Computed values

RbCs2NbO4 [I-42m] by DD-r²SCANH => calculated band gap Eg 6.42 eV
MgCdHg₂Se₄ [I4̄2m], [100] axis strained uniaxially by -1.6% by HSE => calculated band gap Eg 1.05 eV
2H-WTe₂, [0001] axis strained uniaxially by +0.8% by HSE (remark: doubtful: the k-points may have missed a band edge, or a crossing of bands) => calculated band gap Eg 1.32 eV [measured: WTe2 (6-layer polytype, Pmn21): band gap = 0.03 eV (film, doped, 2 layers, 10 K, ARPES)]
GaAl₃N₄ [Pm] by WC => calculated band gap Eg 3.55 eV [measured: Al0.75Ga0.25N (alloy, wurtzite, P63mc): band gap = 5.25 eV (film, 300 K, deep-UV photoluminescence)]
Mg₂CdHgTe₄ [P3m1] by r²SCAN+rVV10 => calculated band gap Eg 0.98 eV
Ti₂NbSn [Ama2] by HSE => calculated band gap Eg 0.00 eV
CdGaSbTe [R3m] by ωB97X => calculated band gap Eg 4.46 eV
PbSnSSe [R3m], at 1 GPa by CAM-B3LYP (remark: doubtful: it relaxed to a cell whose proportions differ from the given one's by over 8%) => calculated band gap Eg 2.94 eV